{"compound": "NaBaAs", "space_group": "P-62m", "method": "r2SCAN+rVV10", "calculated band-gap energy [eV]": 1.16}
{"compound": "monoclinic La3Lu5O12", "space_group": "Pm", "method": "HSE06", "calculated band-gap energy [eV]": 6.21}
{"compound": "trigonal AsSeI", "space_group": "P3m1", "method": "DD-RSH-CAM with spin-orbit coupling", "calculated band-gap energy [eV]": 1.45}
{"compound": "orthorhombic Cr2S2Cl", "space_group": "Pnma", "method": "r²SCAN", "calculated band-gap energy [eV]": 0.39}
{"compound": "trigonal Rb2HfF6", "space_group": "P-3m1", "method": "PBE0", "calculated band-gap energy [eV]": 10.07}
{"compound": "triclinic NbXeBr5", "space_group": "P-1", "method": "r2SCAN+rVV10", "calculated band-gap energy [eV]": 1.84}
{"compound": "PbTiB2O6", "space_group": "Pmn21", "method": "PBE", "calculated band-gap energy [eV]": 3.05}
{"compound": "tetragonal Li4UO5", "space_group": "I4/m", "method": "r²SCAN", "calculated band-gap energy [eV]": 2.36}
{"compound": "monoclinic Sr2FeTaO6", "space_group": "P2_1/c", "method": "r²SCAN", "calculated band-gap energy [eV]": 1.88, "experimental value": "Sr2FeTaO6 (alloy, Pnma): band gap 2.08 eV (nanostructure, diffuse reflectance)"}
{"compound": "monoclinic BaSe11O23", "space_group": "Pc", "method": "r2SCAN+rVV10", "calculated band-gap energy [eV]": 3.65}
{"compound": "tetragonal KMnS2", "space_group": "I-4m2", "method": "r²SCAN", "calculated band-gap energy [eV]": 0.00}
{"compound": "tetragonal RbScF4", "space_group": "P4/mbm", "method": "HSE06", "calculated band-gap energy [eV]": 8.72}